When SnGeSi4O12 in C2 is calculated with DFT-PBE, the lattice constant a is 14.41 Å, the lattice constant b is 4.980 Å, the lattice constant c is 9.123 Å, the density is 3.214 g/cm³, the mean distance to the nearest neighbour is 1.657 Å and the β of the conventional cell is 128.5 °.
We ran optB88-vdW on MoReS2Se2 in P3m1 and found that its formation energy is -0.57 eV per atom.
When a 2D form of MgP2SnS6 (biaxially strained in plane by +0.8%) is calculated with HSE06@PBE, the ionization potential is 6.19 eV.
When Ga2AlP3 in P6_3mc is calculated with PBEsol+D3(BJ), the mean electron effective mass is 0.32 electron masses.
We ran rev-vdW-DF2 on ordered WS0.5Se1.5 in P2_1/m and found that its formation energy is -0.65 eV per atom.
When TaNbV2N4 in Pmm2 is calculated with PET-OMat-S (machine-learned potential), the formation energy is -1.17 eV per atom.
When AuCuSn2 in Pnnm (uniaxial strain ∥ [010]: +1%) is calculated with DFT (r2SCAN), the longest distance from Cu to its first shell of neighbours is 2.883 Å.
When hexagonal WC in P-6m2 is calculated with DFT (LDA), the volume is 10.2 Å³ per atom. As measured, it has a volume of 10.32 Å³/atom (diffraction).
When TiMo2Si6 in C222 is calculated with DFT-PBEsol, the lattice constant a is 4.665 Å, the lattice constant b is 8.034 Å, the lattice constant c is 6.459 Å, the density is 5.601 g/cm³, the mean distance to the nearest neighbour is 2.517 Å and the shortest distance from Mo to its first shell of neighbours is 2.551 Å.
When InAlO3 in R3c is calculated with MACE-MPA-0 (machine-learned potential), the elastic constant C44 is 84.40 GPa.
We ran hybrid DFT (HSE06) on La2LuAlO6 in R-3 and found that its theoretical band gap is 6.36 eV.
When NbWMo2Se8 in P3m1 is calculated with PBE+D3(BJ), the volume is 20.0 Å³ per atom.